AuHS (C2/m)
functional: r²SCAN+D4
cell volume per atom: 18.8 Å³/atom

Zr2TiNbSb2 (P-4m2)
functional: r²SCAN
bulk modulus: 133 GPa

Li3BiSe2Br2 (P3m1)
functional: r²SCAN
high-frequency relative permittivity: 5.58

Hg3In4 (I-43d)
functional: a learned potential, Reuss's bound at 300 K, on a structure that the potential relaxed and DFT didn't
Reuss-averaged bulk modulus BR at 300 K (ML potential): 38.3 GPa

CsSiBr3 (P2_1/m)
functional: the Bethe-Salpeter equation (on r²SCAN's bands)
S1 exciton binding energy (BSE): 1.121 eV
energy offset ΔE of the lowest optically bright exciton from the lowest singlet state: 27 meV
total oscillator strength per unit volume of the lowest-energy bright exciton: 1.23 per nm³
energy of the lowest singlet exciton relative to the lowest triplet: 1000.1 meV

Sr2CaPbO4 (Fmm2)
functional: r²SCAN
magnetization M: 0.00 Bohr magnetons per atom

ScOI (Pmmn)
functional: derived from perturbation theory for the dielectric response (r²SCAN)
in-plane optical anisotropy Δn: 0.354

Y3Ni2Ge3 (Cmcm)
functional: r²SCAN
transport spin polarisation Pt (negative for minority spin): 0.0 %
minimum plasma energy ħω_p over all directions: 2.12 eV
largest plasma energy ħω_p along any direction: 3.24 eV
resistivity × mean free path (ρλ): 30.1 10⁻¹⁶ Ω m²
ρλ along the best axis: 21.9 10⁻¹⁶ Ω m²
resistivity–mean free path product along the least favorable axis: 44.3 10⁻¹⁶ Ω m²

LiV2Os (F-43m)
functional: r²SCAN
density ρ: 9.55 g/cm^3
energy relative to competing phases: 392 meV atom⁻¹
cohesive energy of the solid: 4.69 eV/atom
total DOS at the Fermi energy: 0.87 per eV per atom

CdSe (Fm-3m)
functional: r²SCAN+rVV10
cell volume per atom: 22.6 Å³/atom
observed: CdSe (P63mc): volume = 28.05 Å³/atom (diffraction)

LiBaCl3 (Pm-3m)
functional: r²SCAN+rVV10
magnetization M: 0.00 Bohr magnetons per atom

BaCaN (R3m)
functional: r²SCAN
magnetization M: 0.00 Bohr magnetons per atom